Calculated properties

YC6 [P63/mmc] | PBEsol | lowest optical phonon at the zone centre (negative if imaginary): 92.66 cm⁻¹
ordered Zr<sub>0.5</sub>Ti<sub>0.5</sub>O<sub>2</sub> [P-4m2] | r2SCAN (remark: doubtful: it includes the strain energy of another functional's geometry) | energy of formation: -3.4 eV/atom; vs measured: ZrTiO4 (alloy, Pbcn): formation enthalpy -2024 kJ/mol (298.15 K, oxide-melt solution calorimetry)